Simulation summary

When B2NSb (P-3m1) is calculated with rev-vdW-DF2, the density ρ is 5.555 g/cm^3, the average distance from each atom to its closest neighbor is 2.124 Å, the a is 2.819 Å, the unit-cell parameter c is 6.836 Å and the mean Sb-site bond distance (CN = 6) is 2.819 Å.
When BiSbS2 (P3m1, #156) is calculated with PET-OMat-S+D3(BJ) (machine-learned potential), the heat of formation is -0.3 eV per atom.
We ran MACE-MPA-0 (machine-learned potential) on Al6P2NAs3 (P31m, #157) and found that its modulus of rigidity (Hill average) is 33.66 GPa, its aggregate Young's modulus Y (VRH) is 89.37 GPa, its elastic modulus C11 is 125.7 GPa, its elastic modulus C12 is 68.16 GPa, its elastic modulus C13 is 56.78 GPa and its elastic modulus C33 is 165.4 GPa.
We ran PET-MAD-S 1.6 (machine-learned potential) on Sr2ZnMoO6 (Fm-3m, #225) (at 5 GPa) and found that its cell volume per atom is 12 A^3/atom. In experiments on Sr2ZnMoO6 (I4/m) at ambient pressure, the volume is 12.46 Å³/atom (diffraction).
We ran PBEsol on TiTaSiGe (Pmmm) (-3% biaxial strain in the (010) plane) and found that its density of states within about 0.2 eV of the Fermi energy is 0.445 states/eV per atom.
We ran rev-vdW-DF2 on Mn3GeO4 (Cm, #8) and found that its shortest center-to-vertex distance in the Ge coordination polyhedron is 1.891 Å and its longest center-to-vertex distance in the Ge coordination polyhedron is 1.891 Å.
When HfS2 (P-3m1, #164) (on the lattice of HfSe2) is calculated with r2SCAN, the calculated lowest direct band-gap energy E_dir is 2.275 eV.
We ran LDA on YHF (F-43m, #216) (remark: doubtful; without LO-TO splitting) and found that its highest phonon wavenumber at q = 0 (without LO–TO splitting) is 988 cm⁻¹.
When BaSi (Cmcm, #63) is calculated with revPBE, the density of states within about 0.2 eV of the Fermi energy is 0.304 states/eV per atom and the mean magnitude of the group velocity on the Fermi surface is 3.397 10⁵ m/s.
When NaCa2LaTi4O12 (P-42m) is calculated with PBE, the hole eff. mass (directional harmonic avg.) is 1.805 mₑ.
When NbMoN2 (P-3m1) (-2.4% biaxial strain in the (10-10) plane) is calculated with PBE, the density of states within about 0.2 eV of the Fermi energy is 0.392 states/eV per atom, the mean magnitude of the group velocity on the Fermi surface is 5.800 10⁵ m/s, the energy difference ΔE with respect to the unstrained lattice is 26.00 meV atom⁻¹ and the avg. in-plane stress (+ = tension) is -16.38 GPa.
When ScCdInO4 (R3m, #160) (-1% biaxial strain in the (11-20) plane) is calculated with PET-OMAD-S (machine-learned potential), the cell volume per atom is 14 A^3/atom.
When Co2Pd (P-3m1) (+0.75% biaxial strain in the (0001) plane) is calculated with MACE-MPA-0 (machine-learned potential), the cell volume per atom is 13 A^3/atom.
We ran HSEsol on an ultrathin sheet of CrAsSe4 (-3% biaxial strain in its plane) (remark: doubtful: the k-mesh, or the interpolation on it, may be too coarse) and found that its largest on-site spin moment is 2.934 μ_B.
When Pb2Si6C7Ge (P3m1) (-1.2% biaxial strain in the (0001) plane) is calculated with LDA, the cell volume per atom is 13 A^3/atom.
We ran LDA (VWN) on HfZr2Ti2N5 (R-3m, #166) and found that its density of states within about 0.2 eV of the Fermi energy is 0.356 states/eV per atom.
When HfMoN2 (P-6m2) is calculated with PBEsol, the density of states within about 0.2 eV of the Fermi energy is 0.285 states/eV per atom, the mean magnitude of the group velocity on the Fermi surface is 2.371 10⁵ m/s, the modulus of rigidity (Hill average) is 196.0 GPa, the aggregate Young's modulus Y (VRH) is 486.9 GPa, the elastic modulus C11 is 551.4 GPa and the elastic modulus C12 is 183.3 GPa.
When B2NP (P3m1, #156) (at 2 GPa) is calculated with GFN1-xTB (tight binding), the density of states within about 0.4 eV of the Fermi energy is 0.200 states/eV per atom.
When MgCdTe2 (R3m, #160) is calculated with PBE, the heat of formation is -0.7 eV per atom.
When KLaZr2O6 (P4/mmm, #123) (on the lattice of KLaTi2O6) is calculated with r2SCAN (remark: without LO-TO splitting), the highest phonon wavenumber at q = 0 (without LO–TO splitting) is 1026 cm⁻¹.
We ran PBEsol on TiRu (Pm-3m, #221) (on the lattice of VRu) and found that its density of states within about 0.2 eV of the Fermi energy is 0.260 states/eV per atom, its mean magnitude of the group velocity on the Fermi surface is 7.511 10⁵ m/s, its intraband plasma frequency ωp (isotropic average) is 5.552 eV and its direction-averaged ρλ is 12.55 10⁻¹⁶ Ω m².
We ran HSE06@PBE on GaAlAsSb (R3m, #160) (+3% biaxial strain in the (0001) plane, other dimensions held) and found that its calculated lowest direct band-gap energy E_dir is 0.718 eV.
When Ni3Fe (Pmmn) is calculated with PW91, the density of states within about 0.2 eV of the Fermi energy is 0.850 states/eV per atom, the spin polarization around the Fermi energy is -62.78 % and the largest on-site spin moment is 2.736 μ_B. Experiment gives Ni3Fe (Cu3Au type, Pm-3m) an ordered moment of 2.99 μB (for Fe, ordered state).
When SrPbSc4O8 (Amm2) is calculated with PBE, the calculated electronic band gap is 2.4 eV.
When HfPtS4 (P2/m, #10) is calculated with vdW-DF-C09, the calculated electronic band gap is 0.6 eV.
We ran PBE on Co (Fm-3m) and found that its elastic modulus C12 is 170.7 GPa, its elastic modulus C44 is 145.2 GPa, its largest on-site spin moment is 1.714 μ_B, its isotropic Poisson ratio (VRH) is 0.291, its longitudinal sound velocity vl (polycrystalline) is 6.242 km/s and its polycrystalline transverse sound velocity is 3.387 km/s. Experiment gives it a C12 of 160 GPa (298 K), a C44 of 92 GPa (298 K) and a Poisson's ratio of 0.337 (β (fcc), 298 K). Experiment gives Co (cubic close-packed (fcc), nanocrystalline, Fm-3m) an ordered moment of 1.8 μB (film, 21.6 nm, for Co, 300 K, SQUID magnetometry). Experiment gives Co (hcp, P63/mmc) a longitudinal speed of sound of 5798 m/s (polycrystal) and a transverse speed of sound of 3037 m/s (polycrystal).
When CuZn3O4 (P3m1) is calculated with PBEsol, the heat of formation is -1.2 eV per atom.
We ran PBEsol on HgZn5Te6 (Cm, #8) and found that its hole eff. mass (directional harmonic avg.) is 0.151 mₑ.
We ran PBEsol on NiCu3Al3 (Cm) and found that its heat of formation is -0.3 eV per atom.
When SnZnSeTe (P3m1, #156) is calculated with PET-MAD-S 1.6 (machine-learned potential), the lowest optical phonon frequency at Γ (imaginary shown as negative) is 31.61 cm⁻¹.
We ran PET-OMAD-S (machine-learned potential) on HfTi3Si4 (Pmmn, #59) and found that its heat of formation is -0.6 eV per atom.
We ran PBE on NiFe (P4/mmm, #123) and found that its density of states within about 0.2 eV of the Fermi energy is 1.095 states/eV per atom, its spin polarization around the Fermi energy is -45.64 % and its largest on-site spin moment is 2.378 μ_B. In the lab, Fe0.5Ni0.5 (alloy, Fm-3m) shows an ordered moment of 2.6 μB (for Fe, neutron diffraction and magnetometry).